First-principles data

Within PET-OMat-S (machine-learned potential), Li6CoSn2 [No. 189] is found to have a ΔE_f of -0.1 eV atom⁻¹.

Within PET-MAD-S 1.6 (machine-learned potential), C11b Hf2Cu (uniaxially strained by -1.2% along [001]) is found to have a volume per atom of 18 Å^3/atom. Measurements on unstrained Hf2Cu (I4/mmm) find a volume of 18.64 Å³/atom (diffraction).

Mo3VS8 [No. 187] was studied in PBE+D3(BJ), where its a-axis length equals 3.146 angstrom, its unit cell dimension c equals 23.88 angstrom, its theoretical density equals 4.828 g/cm^3, its average distance from each atom to its closest neighbor equals 2.384 angstrom, its shortest V–X distance (X in the first shell) equals 2.343 angstrom and its largest V–ligand distance in the first coordination shell equals 2.343 angstrom.

zinc-blende GaP [F-43m] (at 4 GPa) was studied in HSE06@PBE, where its calculated band gap equals 2.2 eV. Experimentally, GaP (F-43m) has a band gap of 2.2 eV (p-type).